Computed values

Calculations on Sn3GeO8 in P-4m2, tetragonal (at a pressure of 2.5 GPa) with PET-MAD-S 1.6+D3(BJ) (machine-learned potential) (remark: without LO-TO splitting) yield a maximum zone-center phonon frequency (no LO-TO splitting) of 815 1/cm.

With DFT (PBEsol), we obtain for Zn2MgO3 in I4/mmm, tetragonal (at a pressure of 6 GPa) (remark: without LO-TO splitting) a maximum zone-center phonon frequency (no LO-TO splitting) of 533 1/cm.

With DFT (PBEsol), we obtain for Zn2Pt2Rh2MoNb in C222, orthorhombic (remark: without LO-TO splitting) a maximum zone-center phonon frequency (no LO-TO splitting) of 253 1/cm.

With DFT (PBEsol), we obtain for TlPF6 in R-3m (-0.8% biaxial strain in the (0001) plane) (remark: without LO-TO splitting) a maximum zone-center phonon frequency (no LO-TO splitting) of 782 1/cm.

Calculations on Cd2AsBr in I-42d with HISS (remark: without LO-TO splitting) yield a maximum zone-center phonon frequency (no LO-TO splitting) of 254 1/cm.

With DFT (PBEsol), we obtain for AgCNS in Pnnm, orthorhombic (remark: without LO-TO splitting) a maximum zone-center phonon frequency (no LO-TO splitting) of 2170 1/cm. Measurements on AgCNS (C2/c) find a highest zone-centre phonon of 2150 cm⁻¹ (powder, Raman).

Calculations on Ga5FeHf in P4/mmm, tetragonal with HSE12s (remark: without LO-TO splitting) yield a maximum zone-center phonon frequency (no LO-TO splitting) of 305 1/cm.

Calculations on SnPdRhHf in F-43m, cubic with hybrid DFT (HSE06) (remark: without LO-TO splitting) yield a maximum zone-center phonon frequency (no LO-TO splitting) of 155 1/cm.

Calculations on La2AgCd3 in P-6m2 (at 1.5 GPa) with hybrid DFT (HSE06) (remark: without LO-TO splitting) yield a maximum zone-center phonon frequency (no LO-TO splitting) of 138 1/cm.

With r2SCAN+D4, we obtain for LiLa2CuO2S2 in P-4m2 (-1.6% biaxial strain in the (100) plane) (remark: without LO-TO splitting) a maximum zone-center phonon frequency (no LO-TO splitting) of 497 1/cm.

With DFT (LDA), we obtain for Tl2Al2SSe3 in P3m1, trigonal (remark: without LO-TO splitting) a maximum zone-center phonon frequency (no LO-TO splitting) of 389 1/cm.

With DFT (PBEsol), we obtain for In6SbAs5 in Cm, monoclinic (remark: without LO-TO splitting) a maximum zone-center phonon frequency (no LO-TO splitting) of 244 1/cm.

Calculations on AlGaAsSb in R3m, rhombohedral (shear strain of +1.5% between the [11-20] and [0001] directions) with DFT (r2SCAN) (remark: without LO-TO splitting) yield a maximum zone-center phonon frequency (no LO-TO splitting) of 365 1/cm.

Calculations on ZrTi2C in C2/m, monoclinic with rev-vdW-DF2 (remark: without LO-TO splitting) yield a maximum zone-center phonon frequency (no LO-TO splitting) of 640 1/cm.

With DFT (PBEsol), we obtain for Pb3La6O2 in I4/mmm, tetragonal (remark: without LO-TO splitting) a maximum zone-center phonon frequency (no LO-TO splitting) of 281 1/cm.

Calculations on GaTiSi in Cmcm, orthorhombic (-1.2% isotropic strain within the (001) plane) with DFT (PBEsol) (remark: without LO-TO splitting) yield a maximum zone-center phonon frequency (no LO-TO splitting) of 402 1/cm.

With DFT (r2SCAN), we obtain for Zn4Cu3Au in P4/mmm, tetragonal (shear strain of +4.5% between the [100] and [001] directions) (remark: without LO-TO splitting) a maximum zone-center phonon frequency (no LO-TO splitting) of 221 1/cm.

Calculations on brookite titanium dioxide in Pbca, orthorhombic (shear strain of +2.25% between the [100] and [001] directions) with GFN1-xTB (tight binding) (remark: without LO-TO splitting) yield a maximum zone-center phonon frequency (no LO-TO splitting) of 744 1/cm. Measurements on unstrained TiO2 (rutile, P42/mnm) find a highest zone-centre phonon of 826 cm⁻¹ (Raman-active B2g mode).

With DFT (LDA), we obtain for Bi2O2Se (bismuth oxyselenide) in I4/mmm, tetragonal (remark: without LO-TO splitting) a maximum zone-center phonon frequency (no LO-TO splitting) of 444 1/cm.

Calculations on ScPo (scandium polonide) in P63/mmc, hexagonal with DFT (PBEsol) (remark: doubtful: it relaxed to a cell whose proportions differ from the given one's by over 8%; without LO-TO splitting) yield a maximum zone-center phonon frequency (no LO-TO splitting) of 203 1/cm.

Calculations on Ti4RuPd in P4/mmm with HSE03 (remark: without LO-TO splitting) yield a maximum zone-center phonon frequency (no LO-TO splitting) of 339 1/cm.

Calculations on Sn3NiCo2 in C2/m, monoclinic (fixed Co2NiAl3 cell) with PET-OMat-S (machine-learned potential) (remark: without LO-TO splitting) yield a maximum zone-center phonon frequency (no LO-TO splitting) of 357 1/cm.

With DFT (r2SCAN), we obtain for Ga2Al3ScN6 in P3m1, trigonal (remark: without LO-TO splitting) a maximum zone-center phonon frequency (no LO-TO splitting) of 830 1/cm.

Calculations on AlZnLa in Imm2, orthorhombic (+1% isotropic strain within the (001) plane) with SevenNet-0 (machine-learned potential) (remark: without LO-TO splitting) yield a maximum zone-center phonon frequency (no LO-TO splitting) of 220 1/cm.

Calculations on ThOHI in R-3m, rhombohedral with rVV10 (remark: without LO-TO splitting) yield a maximum zone-center phonon frequency (no LO-TO splitting) of 1192 1/cm.

With DFT (r2SCAN), we obtain for Al3InP2Sb2 in Cm, monoclinic (shear strain of +0.75% between the [010] and [001] directions) (remark: without LO-TO splitting) a maximum zone-center phonon frequency (no LO-TO splitting) of 390 1/cm.

Calculations on AlVO4 in Fd-3m with hybrid DFT (HSE06) (remark: without LO-TO splitting) yield a maximum zone-center phonon frequency (no LO-TO splitting) of 1013 1/cm.

With DFT (r2SCAN), we obtain for MgK2GeS4 in I-42m, tetragonal (remark: without LO-TO splitting) a maximum zone-center phonon frequency (no LO-TO splitting) of 401 1/cm.

With MACE-MPA-0+D3(BJ) (machine-learned potential), we obtain for MgTa2O6 (magnesium tantalate) in P42/mnm, tetragonal (+0.8% uniaxial strain parallel to [110]) (remark: without LO-TO splitting) a maximum zone-center phonon frequency (no LO-TO splitting) of 876 1/cm.

Calculations on Al4NAs3 in Amm2 (+1% biaxial strain in the (010) plane) with DFT (PBEsol) (remark: without LO-TO splitting) yield a maximum zone-center phonon frequency (no LO-TO splitting) of 548 1/cm.

With DFT (PBEsol), we obtain for Au2BaO2 in I41/amd, tetragonal (remark: without LO-TO splitting) a maximum zone-center phonon frequency (no LO-TO splitting) of 543 1/cm.

With DFT (LDA), we obtain for C54-titanium disilicide (-3.6% isotropic strain within the (001) plane) (remark: without LO-TO splitting) a maximum zone-center phonon frequency (no LO-TO splitting) of 454 1/cm.